Calculated properties

When WN (P63mc) is calculated with RPA@r²SCAN, the structural energy difference relative to the Pnma form is 218.8 meV per atom.

We ran PBEsol on AlIn3P3As (Cm) (+2.4% biaxial strain in the (010) plane) and found that its hole effective mass (harmonic mean over directions) is 0.126 m₀, its E(ε) − E(0) is 11.58 meV per atom and its direction-averaged in-plane stress σip (positive for tension) is 3.077 GPa.

When Föppl-structure LiO is calculated with r2SCAN, the calculated bandgap energy is 2.8 eV. Experiment gives it an optical gap of 3.0 eV (powder, 295 K, UV/Vis diffuse reflectance).

When C5FeO5 (C2/c) (at 0.5 GPa) is calculated with HSE06+D3 (remark: doubtful), the hole effective mass (harmonic mean over directions) is 6.219 m₀.